Calculations on InAlNSb [R3m, No. 160] (uniaxial [1-100] strain of -2.25%, laterally clamped) with PET-MAD-S 1.6 (machine-learned potential) yield an energy difference ΔE with respect to the unstrained lattice of 3.485 meV/atom and a uniaxial stress σ (positive in tension) of -2.403 GPa.
Calculations on wurtzite InP [P63mc] with SevenNet-0 (machine-learned potential) yield an average volume per atom of 26 Å³ per atom. In the lab, InP (F-43m) shows a volume of 25.27 Å³/atom (diffraction).
Calculations on zinc-blende MnN [F-43m] (+2% biaxial strain in the (110) plane, other dimensions held) with PET-OMat-S (machine-learned potential) yield an energy difference ΔE with respect to the unstrained lattice of 10.40 meV/atom and a direction-averaged in-plane stress σ_ip (positive for tension) of 7.793 GPa.
With DFT-PBEsol, we obtain for Mg2YPO2 [I4/mmm, No. 139] an average volume per atom of 15 Å³ per atom.
Calculations on ordered Ge1.5Si1.5N4 [C2, No. 5] with DFT-PBEsol (remark: doubtful) yield a directionally averaged hole effective mass (harmonic mean) of 1.361 mₑ.
Calculations on SrMg2N2 [P4mm, No. 99] (under uniaxial strain of -1% in the [100] direction) with DFT-PBEsol yield a directionally averaged hole effective mass (harmonic mean) of 1.149 mₑ, an energy difference ΔE with respect to the unstrained lattice of 0.915 meV/atom and a uniaxial stress σ (positive in tension) of -1.742 GPa.
With DFT-PBEsol, we obtain for Ba2LaRuSe6 [R-3, No. 148] (under 1.5 GPa pressure) (remark: doubtful: differences from other cells or methods may come from unequal k-meshes, smearings or other settings) a maximum spin magnetic moment on a single atom of 1.188 Bohr magnetons.
With rev-vdW-DF2, we obtain for B1 ScN an isotropic shear modulus μ (Hill approximation) of 161.3 GPa, a Hill-averaged Young's modulus of 383.5 GPa, a C11 of 406.3 GPa, a C12 of 104.9 GPa, a C44 of 168.8 GPa and a ν_VRH of 0.189.